When GeAs2Te4 (R-3m) (+1% biaxial strain in the (0001) plane) is calculated with HSE, the calculated direct band gap is 0.473 eV.
We ran HSE06+D3 on C4Cl6Ge2O4Ru (P21/c, monoclinic) (at 4 GPa) and found that its volume per atom is 18 Å³/atom. Experimentally, C4Cl6Ge2O4Ru (P21/c) at ambient pressure has a volume of 22.58 Å³/atom (diffraction).
When Sr2Pd4As3Pb (P-4m2) (-2.25% biaxial strain in the (110) plane) is calculated with MACE-MPA-0 (machine-learned potential), the volume per atom is 21 Å³/atom.
When PuIn2 (P6/mmm, hexagonal) is calculated with r²SCAN+SOC (remark: not the ground state), the total magnetic moment per atom is 1.9 μB/atom.
When Y2TaNbO8 (P2) is calculated with r²SCAN, the average distance from the Y site to its 6 nearest neighbors is 2.327 Å.
We ran HSE on TlSrF3 (Pm-3m, cubic) and found that its photon energy at which the absorption coefficient reaches 10 μm⁻¹ is 6.057 eV, its power reflection coefficient at 589 nm is 4.970 %, its refractive index at 589 nm is 1.574, its optical constant k at λ = 589 nm is 0.000, its refractive index at 193 nm is 2.093 and its optical constant k at λ = 193 nm is 0.260.
We ran OFR2 on Ti5V2 (R-3m, rhombohedral) and found that its calculated E_gap is 0.0 eV.
We ran GGA-PBEsol on LaGe2BiO6 (R-3m, rhombohedral) and found that its volume per atom is 19 Å³/atom.
When NaCl-type zinc sulphide is calculated with BEEF-vdW, the power reflection coefficient at 589 nm is 32.13 %, the refractive index at 589 nm is 3.617, the optical constant k at λ = 589 nm is 0.028, the refractive index at 193 nm is 1.596 and the optical constant k at λ = 193 nm is 2.229. In experiments on ZnS (cubic), the refractive index is 2.368 (wavelength not clearly stated).
We ran GGA-PBEsol on PdAg2Sn4 (C2/m, monoclinic) and found that its Debye temperature derived from elastic moduli is 203.5 K.
We ran BEEF-vdW on Fe5Pb (P-3m1) (on the lattice of Fe5Ge) and found that its total magnetic moment per atom is 1.8 μB/atom.
We ran GGA-PBEsol on ScPtCuSn (F-43m) and found that its lowest zone-center optical phonon frequency (negative if imaginary) is 82.42 cm-1.
When Cs2SCl2Br4 (I4/mmm, tetragonal) is calculated with r²SCAN, the E_f is -1.1 eV atom⁻¹.
We ran optPBE-vdW on C4H8I4Sn (P-421c, tetragonal) and found that its volume per atom is 20 Å³/atom. When it is measured, the volume is 19.25 Å³/atom (298 K, diffraction).
When Ta2Ni2AlIn (P-4m2, tetragonal) is calculated with MS1, the volume per atom is 16 Å³/atom.
We ran GGA-PBEsol on Pd8Mn (I4/mmm, tetragonal) (AFM stacking of FM (101) layers) and found that its calculated E_gap is 0.0 eV.
We ran AM05 on Sc6WO12 (R-3, rhombohedral) (uniaxial strain ∥ [1-100]: +2%) and found that its calculated direct band gap is 3.323 eV.
We ran MACE-MPA-0 (machine-learned potential) on Sr2TiPtO6 (P4/mbm, tetragonal) and found that its speed of sound (shear waves, polycrystal) is 3.157 km/s and its Debye temperature derived from elastic moduli is 453.0 K.
When SnWO5 (C2, monoclinic) (uniaxial strain ∥ [010]: +2%) is calculated with GGA-PBEsol, the volume per atom is 12 Å³/atom.
When Sr2ScRuO6 (P-1, triclinic) is calculated with WC, the total magnetic moment per atom is 0.3 μB/atom.
We ran BEEF-vdW on In5GaP4Sb2 (Pmm2, orthorhombic) and found that its volume per atom is 29 Å³/atom.
We ran GGA-PBEsol on CaSb4 (P21/c, monoclinic) and found that its volume per atom is 35 Å³/atom.
We ran PET-OMat-S (machine-learned potential) on cubic perovskite LAO and found that its lowest zone-center optical phonon frequency (negative if imaginary) is 134.1 cm-1.
We ran GGA-PBEsol on VTiTaGe3 (Imm2, orthorhombic) (at 15 GPa) and found that its density of electronic states g(E) within roughly 0.2 eV on either side of the Fermi level is 0.716 states/eV per atom.